| compound | space group | system | experimental value | theory | remark | result |
|---|---|---|---|---|---|---|
| Sr3Al2O6 | I4/mmm | - | - | GGA-PBEsol | - | second-order elastic constant C<sub>13</sub> 63.07 GPa; second-order elastic constant C<sub>33</sub> 237.7 GPa; second-order elastic constant C<sub>44</sub> 71.15 GPa; ν (Hill average) 0.262; polycrystalline longitudinal elastic wave velocity v<sub>l</sub> 6.878 km/s; shear sound speed (polycrystalline) 3.904 km/s |
| KBrCl<sub>2</sub> | P6<sub>3</sub>/mmc, #194 | - | - | r²SCAN | - | static k value 6.1 |
| Ti<sub>2</sub>Sn | P6<sub>3</sub>/mmc, #194 | - | - | r²SCAN | - | E<sub>form</sub> -0.38 eV atom⁻¹ |
| AgBC<sub>4</sub>N<sub>4</sub> | P-43m, #215 | - | - | HSE | - | volume per atom 19.3 Å3/atom |
| HfTiCSb | P6<sub>3</sub>mc, #186 | - | - | BEEF-vdW | - | density of states within about 0.2 eV of the Fermi energy 0.598 states/eV per atom |
| ScIrPdIn | I-4m2, #119 | - | - | r²SCAN+rVV10 | - | volume per atom 16.7 Å3/atom |
| CaTlO6I | P312 | - | - | DFT-LDA | doubtful: it includes the strain energy of another functional's geometry | E<sub>form</sub> -1.51 eV atom⁻¹ |
| Ir<sub>5</sub>Pt | Cmmm, #65 | (001) biaxial strain, ε<sub>∥</sub> = +2%, ε<sub>⊥</sub> = 0 | - | r²SCAN | - | ⟨d<sub>NN</sub>⟩ 2.717 Å; shortest Ir–neighbor distance in the first coordination shell 2.699 Å; maximum first-shell bond length around iridium 2.829 Å |
| La<sub>2</sub>O | P6<sub>3</sub>mc, #186 | - | - | HSE | - | calculated band gap 0.00 eV |
| Cd4SSe2Te | R3m | - | - | r²SCAN | - | m<sub>h</sub>* (harmonic average over directions) 0.269 mₑ |
| NaLiAu2F8 | C2/m | +2.4% biaxial strain in the (001) plane | - | PBE0 | - | calculated minimum direct band gap 5.377 eV; strain energy per atom 3.157 meV/atom; avg. in-plane stress (+ = tension) 1.345 GPa |
| Ru<sub>2</sub>ZnP | P4/mmm, #123 | - | - | GGA-PBEsol | - | E<sub>form</sub> -0.32 eV atom⁻¹ |
| Zn2ZrTiN4 | P2/m | - | - | HSE | - | average distance from Zn to its 6 nearest neighbors 2.250 Å |
| 4H-Ge | P63/mmc | +1.2% biaxial strain in the (11-20) plane | unstrained Ge (Fd-3m): volume = 22.64 Å³/atom (298 K, diffraction) | SCAN | - | volume per atom 23.4 Å3/atom |
| SrHN | Cmcm, #63 | - | - | PBEsol+D3(BJ) | doubtful: it includes the strain energy of another functional's geometry | E<sub>form</sub> -0.84 eV atom⁻¹ |
| LuSeF | Cmcm | - | - | SOGGA | - | mean high-frequency relative permittivity 5.447; directionally averaged long-wavelength refractive index 2.334 |
| 1T-NbSe2 | P-3m1 | at 4 GPa | NbSe2 (P63/mmc) at ambient pressure: band gap = 0 eV (a metal, no gap) | HSE06+D3(BJ) | - | calculated band gap 0.00 eV |
| WAg<sub>2</sub> | Immm, #71 | - | - | rev-vdW-DF2 | - | volume per atom 16.4 Å3/atom |
| 1T-MoTe<sub>2</sub> | P-3m1, #164 | - | MoTe2 (P21/m): formation enthalpy = -84 kJ/mol (powder, 298.15 K, quoted from O'Hare and Hope) | rVV10 | - | E<sub>form</sub> -0.01 eV atom⁻¹ |
| Ca<sub>3</sub>SeO<sub>6</sub> | R-3, #148 | - | - | r²SCAN | - | m<sub>h</sub>* (harmonic average over directions) 2.312 mₑ |
| MoCoSi | P-62m, #189 | - | - | GGA-PBEsol | - | second-order elastic constant C<sub>44</sub> 151.9 GPa; ν (Hill average) 0.296; polycrystalline longitudinal elastic wave velocity v<sub>l</sub> 7.172 km/s; shear sound speed (polycrystalline) 3.858 km/s; Debye temperature Θ<sub>D</sub> from the average sound velocity 555.2 K |
| K<sub>2</sub>BiIO<sub>6</sub> | Fm-3m, #225 | - | - | GGA-PBEsol | - | CBM effective mass 0.28 mₑ |
| Ag2H6N2IBr | Pm | - | - | HSE | - | calculated minimum direct band gap 3.359 eV |
| NiAg<sub>2</sub>In | I4/mmm, #139 | - | - | HSE | - | density of states within about 0.2 eV of the Fermi energy 0.322 states/eV per atom |
| NaInHfF<sub>6</sub> | P312, #149 | - | - | r²SCAN | - | frequency of the lowest Γ-point optical mode (negative values denote imaginary frequencies) 48.67 cm⁻¹; mean high-frequency relative permittivity 2.332; directionally averaged long-wavelength refractive index 1.527; optical anisotropy Δn (n<sub>e</sub> − n<sub>o</sub>) 0.017 |
| LaRhTe | F-43m | on the lattice of ScRhTe | - | HSE | - | calculated band gap 1.28 eV |
| CaMg<sub>3</sub>Se<sub>4</sub> | Cm, #8 | uniaxially strained by -2.4% along [010] | - | r²SCAN | - | strain energy per atom 2.090 meV/atom; applied uniaxial stress (σ > 0 for tension) -1.002 GPa |
| Ca<sub>4</sub>Po<sub>3</sub>Te | Pm-3m, #221 | under biaxial strain of +3.6% in the (001) plane | - | LDA (VWN) | - | calculated band gap 1.45 eV |
| ordered Sc<sub>0.5</sub>In<sub>0.25</sub>Al<sub>0.25</sub>N | P3m1, #156 | - | - | WC | - | m<sub>h</sub>* (harmonic average over directions) 0.647 mₑ |
| InBiSbTe | P-1, #2 | - | - | DFT-LDA | - | density of states within about 0.4 eV of the Fermi energy 0.355 states/eV per atom |
| Au<sub>2</sub>Ag<sub>3</sub> | R-3m, #166 | fixed Ni<sub>2</sub>Ag<sub>3</sub> cell | - | rVV10 | - | density of states within about 0.2 eV of the Fermi energy 0.247 states/eV per atom |
| Zr<sub>2</sub>ZnAl | I4/mmm, #139 | - | - | SCAN | doubtful: it includes the strain energy of another functional's geometry | E<sub>form</sub> -0.41 eV atom⁻¹ |